matlockite (PbFCl)
functional: GGA-PBEsol
bulk modulus: 58 GPa

tantalum carbide (TaC) (P6₃/mmc), initialized in the NiAs-type phase
functional: r2SCAN+rVV10
bulk modulus: 315 GPa
experiment: TaC (Fm-3m): bulk modulus = 344 GPa (room-temperature experiment of Brown et al. 1966)

Pt2Ni2GeSi3 (Pm)
functional: PET-OMat-S (machine-learned potential)
bulk modulus: 157 GPa

Li₈GeO₆ (R3̄)
functional: GGA-PBEsol
bulk modulus: 107 GPa

NbCoB (P-62m)
functional: PET-OMat-S (machine-learned potential)
bulk modulus: 249 GPa

h-scandium nitride
functional: GGA-PBE
bulk modulus: 161 GPa
experiment: ScN (Fm-3m): bulk modulus = 221 GPa (powder, synchrotron XRD in a diamond anvil cell to 53.9 GPa)

Ni3Cu5 (Cm)
functional: MACE-MPA-0 (machine-learned potential)
bulk modulus: 150 GPa

CdPb2Te3 (C2)
functional: PET-OMat-S (machine-learned potential)
bulk modulus: 27 GPa

Au₃Al (Pm3̄m)
functional: GGA-PBE
bulk modulus: 138 GPa

B2 ZrRu
functional: GGA-PBE
bulk modulus: 183 GPa

Sc₄InAlN₆ (C2/m)
functional: PET-OMat-S (machine-learned potential)
bulk modulus: 192 GPa

V3WSi8 (Immm)
functional: MACE-MPA-0 (machine-learned potential)
bulk modulus: 210 GPa

L12 TaCo3 (Pm-3m)
functional: GGA-PBE
bulk modulus: 248 GPa

aluminum (Al)
functional: GGA-PBEsol
bulk modulus: 83 GPa
experiment: bulk modulus = 70 GPa

cubic perovskite cesium cadmium bromide (Pm3̄m)
functional: r²SCAN
bulk modulus: 29 GPa

BaCa₂PbSe (P4/mmm)
functional: MACE-MPA-0 (machine-learned potential)
bulk modulus: 25 GPa

LuAl₂GaO₆ (R3)
functional: SevenNet-l3i5 (machine-learned potential)
bulk modulus: 184 GPa

NbWMoNi (F-43m)
functional: MACE-MPA-0 (machine-learned potential)
bulk modulus: 233 GPa

ruthenium (Ru) (Fm3̄m), under 4 GPa
functional: MACE-MPA-0 (machine-learned potential)
bulk modulus: 341 GPa
experiment: Ru (P63/mmc) at ambient pressure: bulk modulus = 327.1 GPa

Sr₂TiFeO₆ (P4/mmm)
functional: PET-OMat-S (machine-learned potential)
bulk modulus: 138 GPa

CaRuO2S (P4/mmm)
functional: MACE-MPA-0 (machine-learned potential)
bulk modulus: 83 GPa

Co2NiCu (P-6m2)
functional: EAM (force field)
bulk modulus: 158 GPa

VCoSi (F4̄3m)
functional: GGA-PBEsol
bulk modulus: 210 GPa

perovskite thallium manganese fluoride
functional: MACE-MPA-0 (machine-learned potential)
remark: not the ground state
bulk modulus: 60 GPa

rock salt germanium selenide (Fm3̄m)
functional: DFT-LDA
bulk modulus: 70 GPa
experiment: GeSe (Pnma): bulk modulus = 37.9 GPa

TaSiC₂ (P3m1)
functional: SevenNet-l3i5 (machine-learned potential)
bulk modulus: 203 GPa

Sr2Ag2AsBi (P-6m2)
functional: PET-MAD-S 1.6 (machine-learned potential)
bulk modulus: 45 GPa

ordered Ba₀.₂₅Sr₀.₇₅F₂ (R3̄m)
functional: PET-MAD-S 1.6+D3(BJ) (machine-learned potential)
bulk modulus: 71 GPa

In4PN3 (P-43m)
functional: GGA-PBE
bulk modulus: 98 GPa

orthorhombic indium monosulfide
functional: GGA-PBEsol
bulk modulus: 33 GPa

Zn6WO8 (Fm-3m)
functional: DFT-LDA
bulk modulus: 136 GPa

ordered ZnSn₀.₅Si₀.₅O₃ (R3)
functional: rigid-ion Morse (force field)
bulk modulus: 159 GPa